Formula; Space group; System; Theory; Average volume per atom [Å3/atom]; measured
rock-salt PbTe; Fm-3m; -; GFN1-xTB (tight binding); 30; volume 29.18 Å³/atom (diffraction)
D022 HfAl3; I4/mmm; -; PET-OMAD-S (machine-learned potential); 17; -
rutile SnO2; P42/mnm; -0.8% biaxial strain in the (001) plane; PET-MAD-S 1.6 (machine-learned potential); 12; unstrained SnO2 (P42/mnm): volume 11.97 Å³/atom (diffraction)
GaAlSb2; P-4m2; -; DFT-PBE; 30; -
Ti2Cd; I4/mmm; +1.6% biaxial strain in the (001) plane; vdW-DF-C09; 18; unstrained Ti2Cd (I4/mmm): volume 18.36 Å³/atom (diffraction)
InAl3Sb4; P-43m; -; DFT-PBE; 31; -
NbTaCo6; P-6m2; -; DFT-PBE; 12; -
B2AsSb; P-4m2; -; PET-OMAD-S+D3(BJ) (machine-learned potential); 15; -
TaRuGe; P4/nmm; -; DFT (r2SCAN); 16; -
cadmium(II) telluride; -; at 1 GPa; Stillinger-Weber (force field); 33; CdTe (F-43m) at ambient pressure: volume 34.01 Å³/atom (diffraction)
AgIn; P-6m2; -; PBE+D3; 21; -
sphalerite (zinc(II) sulfide); -; -; DFT-PBEsol; 19; volume 19.84 Å³/atom (diffraction)
antifluorite Li2Se; Fm-3m; -; DFT-PBEsol; 18; volume 18.05 Å³/atom (diffraction)
Heusler ScNi2Sn; -; -; DFT (r2SCAN); 15; volume 15.10 Å³/atom (diffraction)
Ag; Fm-3m; +0.75% biaxial strain in the (001) plane; DFT (r2SCAN); 17; unstrained Ag (Fm-3m): volume 17.06 Å³/atom (diffraction)
CaGa; Cmcm; -; BLYP; 27; -
ScInN2; R-3m; -; DFT-PBE; 12; -
TiHfC2; P4/mmm; -; DFT-PBEsol; 11; -
BaCd2Sb2; P-3m1; -; DFT-PBE; 33; -
InAlN2; P3m1; -; DFT-PBE; 13; -
hcp metallic lithium; -; -; DFT-PBEsol; 20; volume 21.34 Å³/atom (78 K, diffraction)
ScAl2N3; P3m1; -; DFT (r2SCAN); 12; -
Mg3ZnS4; P-43m; -; optB88-vdW; 23; -
rock-salt ScS; Fm-3m; +1% biaxial strain in the (111) plane; PET-MAD-S 1.6 (machine-learned potential); 18; unstrained ScS (Fm-3m): volume 17.23 Å³/atom (diffraction)
AuCd-type MoPt; -; +1.5% biaxial strain in the (010) plane; DFT (r2SCAN); 15; -
zinc(II) selenide; -; +1.5% biaxial strain in the (001) plane; AM05; 23; unstrained ZnSe (F-43m): volume 22.76 Å³/atom (diffraction)
LuBi2O4I; P4/mmm; -; DFT-PBE; 19; volume 17.89 Å³/atom (diffraction)
PdCd; P4/mmm; -; SevenNet-0 (machine-learned potential); 18; volume 16.64 Å³/atom (diffraction)
germanium carbide; R-3m; +1.2% biaxial strain in the (0001) plane; GFN1-xTB (tight binding); 13; -
CaZn2P2; P-3m1; -2% uniaxial strain along [0001]; PET-OMat-S (machine-learned potential); 19; unstrained CaZn2P2 (P-3m1): volume 19.31 Å³/atom (diffraction)
rock-salt lead(II) selenide; -; -; DFT (r2SCAN); 29; volume 28.45 Å³/atom (120 K, diffraction)
CsCl-type MgPd; Pm-3m; -; DFT (r2SCAN); 16; volume 15.19 Å³/atom (diffraction)